Simulation summary

DFT (r2SCAN) gives iron pyrite (FeS2) (remark: without LO-TO splitting) a highest optical phonon frequency at Γ of 448 cm^-1. Experimentally, it has a highest zone-centre phonon of 430 cm⁻¹ (pyrite, cubic, single crystal, 300 K, micro-Raman).

DFT (PBEsol) predicts that ZnCuSb2 (Amm2) (remark: without LO-TO splitting) has a highest optical phonon frequency at Γ of 222 cm^-1.

DFT (r2SCAN) predicts that NaMoCl6 (R-3) (remark: without LO-TO splitting) has a highest optical phonon frequency at Γ of 361 cm^-1.

hybrid DFT (HSE06) predicts that Ba2Cu3AgO4 (C2/m) (under an applied pressure of 4.5 GPa) (remark: without LO-TO splitting) has a highest optical phonon frequency at Γ of 639 cm^-1.

DFT (r2SCAN) predicts that Cu2CdTiS4 (I-42m) (-0.5% uniaxial strain along [100]) (remark: without LO-TO splitting) has a highest optical phonon frequency at Γ of 412 cm^-1.

PET-OMat-S (machine-learned potential) predicts that PtFe3 (R-3m) (remark: without LO-TO splitting) has a highest optical phonon frequency at Γ of 254 cm^-1.

DFT (PBEsol) predicts that Cd2Hg2ZnSe5 (Cm) (under biaxial strain of +1.5% in the (001) plane, other dimensions fixed) (remark: without LO-TO splitting) has a highest optical phonon frequency at Γ of 197 cm^-1.

DFT (r2SCAN) gives Lu2HfO5 (C2/c) (remark: without LO-TO splitting) a highest optical phonon frequency at Γ of 722 cm^-1.